Simulation summary

Crystal, Space group, Case, Functional, Calculated lowest direct band-gap energy E_dir [eV], measured
4H-ZnS, P63mc, -, HSEsol, 3.123, band gap = 3.85 eV (4H)
Bi2OS2, No. 129, "two-dimensional (2D) nanosheet, layer count 1", HSE06@PBE, 1.284, "bulk Bi2OS2 (tetragonal layered, CeOBiS2 type, P4/nmm): band gap = 0.99 eV (powder, diffuse reflectance)"
beta-GaAlO3, No. 12, "(001)-oriented surface, film thickness 11.2 Å", HSE06@PBE, 3.200, "GaAlO3 (alloy, R-3c): band gap = 6.45 eV (film, XPS energy-loss onset)"
Ga4P2AsSb, No. 160, "(11-20)-oriented surface, film thickness 6.1 Å", PBE+D3, 0.405, -
β-Ga2O3, C2/m, "(100) surface, 18.2 Å film", HSE06@PBE, 3.652, "bulk Ga2O3 (β, monoclinic, C2/m): smallest direct gap = 4.76 eV"
hexagonal GaTe, P63/mmc, "sheet, 3 layers", HSE06@PBE, 1.566, "GaTe (P63/mmc): smallest direct gap = 1.45 eV (film, optical transmission)"
AlIn2Ga3As6, No. 157, "(10-10)-oriented surface, film thickness 12.3 Å", HSE06@PBE, 1.635, -
CdHgZnTe3, No. 44, "(010)-oriented surface, film thickness 6.7 Å", r2SCAN, 1.499, -
MgLiP, No. 189, -, PBE, 0.662, -
ZrPtS2Se2, No. 6, "two-dimensional (2D) nanosheet, layer count 1", HSE06@PBE, 1.759, -
alpha-copper indium diselenide, -, "(110)-oriented surface, film thickness 4.2 Å", PBEsol+D3(BJ), 1.165, "bulk CuInSe2 (chalcopyrite, I-42d): band gap = 1.02 eV (300 K)"
HfSSe, No. 156, "two-dimensional (2D) nanosheet, 2 ML", PBE0@PBE, 3.229, -